First-principles data

| compound | space group | system | experiment | theory | remark | result |
|---|---|---|---|---|---|---|
| rutile CrO2 | P42/mnm, no. 136 | (001) surface, t_film = 7.2 Å | - | DFT-LDA | doubtful: it includes the strain energy of another functional's geometry | surface energy 2.29 J/m2 |
| TaNbC2 | R-3m, no. 166 | - | - | DFT (PBE) | - | mean density of states in a window of roughly ±0.2 eV centred on EF 0.350 states/eV per atom; mean carrier speed at the Fermi energy 7.311 10⁵ m/s |
| In2GaSbAs2 | P3m1, no. 156 | (11-20) surface, t_film = 8.8 Å | - | revPBE+D3(BJ) | - | E_vac − E_CBM 3.87 eV |
| InAlSb2 | R3m | Hg substituting for Al, 1 in 7 | - | DFT (PBEsol) | doubtful | substitution energy E_sub 0.61 eV |
| rock-salt ZnO | - | (001) surface, t_film = 10.7 Å | - | DFT (PBEsol) | - | ⟨dNN⟩ 2.124 Å; distance between the top and bottom atomic planes of the slab 8.579 Å; minimum interatomic distance 2.106 Å |
| Li4Mg | C2/m, no. 12 | (100) surface, t_film = 13.7 Å | - | DFT (PBEsol) | - | ⟨dNN⟩ 2.884 Å; distance between the top and bottom atomic planes of the slab 12.23 Å; minimum interatomic distance 2.841 Å |
| MoSe2 | - | vanadium replacing Mo in a sheet, doped with 14.3% vanadium | - | r2SCAN meta-GGA | - | E_vac − E_CBM 5.38 eV |
| VMoC2 | R-3m, no. 166 | (10-10) surface, t_film = 4.3 Å | - | PET-OMAD-S (machine-learned potential) | - | surface energy 3.14 J/m2 |
| Rh3Te4 | C2/m, no. 12 | (001) surface, t_film = 11.8 Å | - | DFT (PBEsol) | - | surface energy 1.18 J/m2 |
| TaSe2 | - | neutral Se vacancy in a sheet, tantalum-rich, 36 atoms/cell | - | DFT (PBE) | - | formation energy E_f 0.47 eV |
| GaAlO3 | Cm, no. 8 | Pb replacing Al (4-fold site), doped with 25% lead | - | DFT (PBEsol) | doubtful | cell spin magnetic moment 0.136 Bohr magnetons; largest single-site spin moment (m_max) 0.030 Bohr magnetons |
| ZrTiS2Se2 | P-3m1, no. 164 | neutral interstitial H atom, 24 atoms per supercell | - | PBE+D3(BJ) | doubtful | mean density of states in a window of roughly ±0.4 eV centred on EF 0.255 states/eV per atom |
| C54 TiGe2 | Fddd | (001) surface, 11.0 Å film | - | DFT (PBEsol) | - | WF 4.18 eV |
| Zn2CdHg3Te6 | Cm, no. 8 | - | - | DFT (PBEsol) | - | energy of mixing ΔE_mix (reference states: ZnHgTe2 and CdHgTe2, both in space group Cm) 6.832 meV atom⁻¹ |
| SnSeS | Imma, no. 74 | neutral antisite S on the Se sublattice, 24-atom simulation cell, with respect to the elemental phases | - | MACE-MPA-0 (machine-learned potential) | - | formation energy E_f -0.01 eV |
| Hf3SiO8 | C2/m | - | - | DFT (PBE) | - | volume per atom 11.4 Å³/atom |
| W6MoN7 | P-6m2, no. 187 | - | - | r2SCAN meta-GGA | - | mean density of states in a window of roughly ±0.4 eV centred on EF 0.507 states/eV per atom |
| trigonal BaSi2 | - | (11-20) surface, t_film = 10.1 Å | - | DFT (PBE) | - | mean density of states in a window of roughly ±0.2 eV centred on EF 0.321 states/eV per atom |
| Na4Mg2Se3S | Fmm2 | - | - | PBEsol+D3(BJ) | doubtful | harmonic average of the effective mass of holes over crystal directions 0.950 m_e |
| ZrGe2O6 | C222, no. 21 | - | - | DFT (PBEsol) | doubtful | harmonic average of the effective mass of holes over crystal directions 2.843 m_e |
| PdAu | R-3m, no. 166 | (11-20) surface, t_film = 8.4 Å | - | DFT (PBE) | - | mean density of states in a window of roughly ±0.2 eV centred on EF 0.945 states/eV per atom |
| In2TeSe | C2/m, no. 12 | 2D form, thickness 1 layer | - | r2SCAN+D3(BJ) | - | ⟨dNN⟩ 2.732 Å; separation of the outermost nuclei along the surface normal 3.830 Å; a 4.186 Å; lattice constant b 22.35 Å |
| HfTiN2 | P4/mmm, no. 123 | - | - | DFT (PBEsol) | - | a 3.096 Å; cell length c 4.361 Å; ρ 10.11 g/cm^3; ⟨dNN⟩ 2.181 Å; minimum interatomic distance 2.181 Å |
| Cs2SiCl3F3 | Fmm2, no. 42 | - | - | r2SCAN+rVV10 | doubtful: it includes the strain energy of another functional's geometry | energy of mixing ΔE_mix (reference states: Cs2SiF6 and Cs2SiCl6, both in space group Fm-3m) 24.52 meV atom⁻¹ |
| WC-type NbN | - | - | volume 10.44 Å³/atom (diffraction) | DFT (PBEsol) | - | volume per atom 10.6 Å³/atom |
| Ga2AlAs3 | P21, no. 4 | neutral Al vacancy, 24 atoms per supercell | - | r2SCAN meta-GGA | - | theoretical largest eigenvalue gap in the neighborhood of the Fermi level 1.014 eV; theoretical energy of the lowest unoccupied state relative to the highest occupied state 0.000 eV |
| AgGaSeTe | Cc, no. 9 | (010) surface, t_film = 8.6 Å | - | HSE06@PBE | - | ionization potential (IP) 5.88 eV |
| PtNiGeSi | - | film with its surfaces parallel to the (010) planes, approx. thickness 12 Å, Ir instead of the outermost Pt | - | DFT (PBE) | - | ⟨dNN⟩ 2.357 Å; separation of the outermost nuclei along the surface normal 10.62 Å; distance from a substituted site to the nearest host atom in the film 2.292 Å |
| BaSrAlNbO6 | I4/mmm, no. 139 | - | - | r2SCAN meta-GGA | - | volume per atom 12.5 Å³/atom |
| Cd2Zn2Se3Te | Pmm2, no. 25 | Sb replacing Se (site 2 of 2), 1-in-12 replacement | - | HSE06+D3(BJ) | - | theoretical largest eigenvalue gap in the neighborhood of the Fermi level 0.858 eV; theoretical energy of the lowest unoccupied state relative to the highest occupied state 0.221 eV; cell spin magnetic moment 1 Bohr magnetons; largest single-site spin moment (m_max) 0.213 Bohr magnetons |
| cinnabar CdTe | P3121 | (10-10) surface, 13.1 Å film | CdTe (F-43m): ionisation energy 5.9 eV (sum of gap and electron affinity) | HSE06@PBE | - | ionization potential (IP) 4.88 eV |
| Y3Pd4 | R-3 | Au substituting for Pd (site 2 of 3), 6.25% Au | - | r2SCAN meta-GGA | - | mean density of states in a window of roughly ±0.4 eV centred on EF 0.501 states/eV per atom |